Crystal  Space group  Case  lab value  Method  Remark  Volume [Å³/atom]
Ga4AlPAs4  R3m  -  -  DFT-PBEsol  -  22.2
LaNi2PO  Cmcm  -  -  hybrid DFT (HSE06)  -  13.6
ZrSnS3Te  P3m1  -  -  rVV10  -  25.6
K4OI2  I4/mmm  -  -  DFT-PBEsol  -  34.0
Y2ZnIn  P4/mmm  -2.4% [001] uniaxial strain  -  DFT (r2SCAN)  -  24.3
Ir2Ni4In2BC  I4/mmm  -  -  SOGGA  -  12.3
CaPbWO6  P312  -  -  DFT (r2SCAN)  -  14.0
HfZrMo2Si2  Cm  -  -  PET-MAD-S 1.6 (machine-learned potential)  -  16.5
ScTiO  P4/nmm  -  -  DFT-PBEsol  -  13.0
Mn2CoGe  F-43m  -2% biaxial strain in the (001) plane  -  DFT (r2SCAN)  doubtful: the run may have ended in a false, metastable or unconverged electronic or spin state  13.1
CsLiTiF6  P312  -  CsLiTiF6 (Pbcn): volume = 15.73 Å³/atom (295 K, diffraction)  DFT (r2SCAN)  -  17.2
ZrIr2In  P4/mmm  -  -  MACE-MPA-0 (machine-learned potential)  -  17.3
B3As2N  P3m1  -  -  DFT (LDA)  -  11.0
InGa3N3As  Cm  +1% biaxial strain in the (010) plane  -  PET-OMat-S (machine-learned potential)  -  15.4
RhNiAl2  Cm  -  -  DFT-PBEsol  -  12.8
TaOI2  C2/m  -  volume = 26.61 Å³/atom (293 K, diffraction)  r2SCAN+D3(BJ)  -  27.0